DFT results

crystal, space group, system, method, remark, result, experiment
Mg2GaAl3O8, R3m, -, r2SCAN, -, mean electron effective mass 0.37 m_e, -
ScNb2In3, "Cmmm, #65", -, r2SCAN, -, density of states within about 0.2 eV of the Fermi level 0.489 states/eV per atom, -
TiRu2Ni, "P4/mmm, #123", -, BEEF-vdW, -, formation energy -0.30 eV/atom, -
YPd2Mg3, "P6/mmm, #191", on the lattice of YNi2Mg3, optB86b-vdW, -, density of states within about 0.2 eV of the Fermi level 0.563 states/eV per atom, -
Zr3TaSe8, "R-3m, #166", -, GFN1-xTB (tight binding), doubtful: it relaxed to a cell whose proportions differ from the given one's by over 8%, density of states within about 0.4 eV of the Fermi level 0.654 states/eV per atom, -
Sr3Al3Si2SbO14, "P321, #150", "+1.5% biaxial strain in the (0001) plane, other dimensions held", RS-DDH, -, calculated smallest direct gap 7.333 eV, -
Zr2NbCo2, "Immm, #71", -, optB88-vdW, -, calculated band gap 0.00 eV, -
CaPdSn, P21/c, -, r2SCAN, -, volume 24.4 Å³/atom, -
LaMnO3, C2/m, -, MACE-MPA-0 (machine-learned potential), not the ground state, volume 12.6 Å³/atom, "LaMnO3 (Pnma): volume = 12.24 Å³/atom (298 K, diffraction)"
CaLa2GeO6, "R-3, #148", -, PBEsol, without LO-TO splitting, highest zone-center phonon frequency 668 cm-1, -
FeZn6, "Fm-3m, #225", +2% biaxial strain in the (111) plane, PBEsol, -, lattice constant a 7.398 Å; density 7.355 g/cm³; mean distance to the nearest neighbour 2.589 Å; shortest distance from Zn to its first shell of neighbours 2.589 Å; longest distance from Zn to its first shell of neighbours 2.642 Å; strain normal to the (111) plane -1.118 %, -
R-phase BiFeO3, -, -2% biaxial strain in the (11-20) plane, HSE06, -, lattice constant a 5.514 Å; lattice constant c 13.70 Å; density 8.498 g/cm³; mean distance to the nearest neighbour 2.001 Å; shortest distance from Bi to its first shell of neighbours 2.238 Å; longest distance from Bi to its first shell of neighbours 2.540 Å, "unstrained BiFeO3 (R3c): density = 8.4 g/cm³; unstrained BiFeO3 (rhombohedral perovskite, R3c): a = 5.574, c = 13.858 Å (powder, calcined at 860 C, multiphase sample, XRD Rietveld)"
FeV2TeS5, "Cm, #8", -, vdW-DF2, doubtful: it includes the strain energy of another functional's geometry, formation energy -0.58 eV/atom, -
La2TaNbO8, C2, -, r2SCAN, doubtful, hole mass (harmonic mean over directions) 1.949 m_e, -
Ti3Ru2Ga3, "P-62m, #189", -, PBEsol, -, volume 15.3 Å³/atom, -
PdNi7Si8, "Cm, #8", -, revTPSS, -, density of states within about 0.4 eV of the Fermi level 0.289 states/eV per atom, -
BaCuSeF, "P4/nmm, #129", on the lattice of BaCuTeF, PBEsol, -, calculated band gap 1.08 eV, "BaCuSeF (P4/nmm): band gap = 3.0 eV (298 K, bulk, undoped)"
C20H16Br2, "P-1, #2", +0.75% biaxial strain in the (001) plane, r2SCAN+rVV10, -, volume 10.3 Å³/atom, "unstrained C20H16Br2 (P-1): volume = 10.60 Å³/atom (133 K, diffraction)"
YAgAl, P-6m2, -, PET-OMat-S (machine-learned potential), -, bulk modulus 70 GPa, -
CaNiF6, "R-3, #148", -, r2SCAN, -, volume 12.7 Å³/atom, -
LiNbRhIn, "F-43m, #216", -, r2SCAN0, -, calculated band gap 1.92 eV, -
TaNb3Ni8, P3m1, +1% biaxial strain in the (10-10) plane, WC, -, density of states within about 0.4 eV of the Fermi level 1.338 states/eV per atom, -
RhCo2Ni, "Pmm2, #25", -0.75% biaxial strain in the (001) plane, PBEsol, -, net magnetic moment 1.17 μB/atom, -
InGa4As3P2, R3m, -, PBEsol, -, formation energy -0.29 eV/atom, -